Simulation summary

Formula & Space group & Case & Functional & Remark & Result & lab value \\
\hline
La1 O1 Te1 & P4/nmm & - & LDA & - & magnetization M 0.00 μB/atom & - \\
Ag3 Br1 Ru4 S1 Te8 & P2$_{1}$ & - & Meep, on r2SCAN+rVV10 with the gap of HSE06 & - & wire-grid extinction ratio (ER) at λ = 365 nm 48.6 dB; transmittance of the wire-grid polariser at a wavelength of 365 nm 60 % & - \\
Mg1 Mn1 O6 Ti2 & R3 & - & r2SCAN+U, quasi-harmonic to first order & - & r2SCAN+U mean linear CTE at 300 K 8.1 ×10⁻⁶ K⁻¹; r²SCAN+U average coefficient of linear thermal expansion between 300 and 1000 K 9.7 ×10⁻⁶ K⁻¹; mode-averaged Gruneisen parameter ⟨γ⟩ at T = 300 K calculated with r²SCAN+U 1.40; product of volumetric thermal expansion coefficient and isothermal bulk modulus at 300 K (r2SCAN+U) 4.10 MPa/K & - \\
Ir1 Os1 Re2 & Pmm2 & - & r²SCAN & - & heat of formation -0.22 eV atom⁻¹ & - \\
Ga2 O4 Zn1 & Fd$\bar{3}$m & temperature: 300 & Boltzmann equation in PET-MAD, on a structure that the potential relaxed and DFT didn't & - & coherence (tunnelling) conductivity normalised to total κ$_{L}$ at 300 K (BTE, MLIP force constants) 3.50 %; relative weight of the four-phonon channel in the scattering of phonons that carry heat, from MLIP-based Boltzmann transport at 300 K 3.3 %; phonon mean free path at which the normalized cumulative κ$_{L}$ reaches 0.5 (BTE with an MLFF, T = 300 K) 117.7 nm; κ$_{ph}$(300 K) along a from Boltzmann transport with a machine-learned force field 21.06 W/(m K); lattice thermal conductivity along the b axis at 300 K from the Boltzmann transport equation with a machine-learning potential 21.06 W/(m K); phonon thermal conductivity along the c axis at 300 K from the BTE with an ML potential 21.06 W/(m K) & thermal conductivity = 22.1 W/(m K) (single crystal, 295 K, laser flash diffusivity) \\
Au2 O8 Pd5 & P$\bar{1}$ & - & r²SCAN & - & magnetization M 0.00 μB/atom & - \\
Cd2 Mg8 S9 Se1 & P3m1 & temperature: 300 & r²SCAN & - & max. principal κ$_{L}$ (300 K, BTE, r2SCAN) 15.11 W/(m K); average lattice thermal conductivity κ$_{L}$ at 300 K without isotope scattering (Boltzmann transport equation, r2SCAN) 11.63 W/(m K); four-phonon contribution to the total scattering rate of heat-carrying phonons at 300 K (BTE, r2SCAN) 15.5 %; thermal-conductivity-weighted median phonon mean free path at 300 K from r2SCAN BTE calculations 35.0 nm; κ$_{L}$ along a at 300 K (BTE, r2SCAN) 15.11 W/(m K); BTE-calculated b-direction phonon thermal conductivity κ$_{ph}$ at 300 K in r2SCAN 15.11 W/(m K) & - \\
Bi1 Nb1 O6 Zr1 & Pna2$_{1}$ & - & HSEsol & without LO-TO splitting & maximum zone-center phonon frequency (no LO-TO splitting) 859 cm-1 & - \\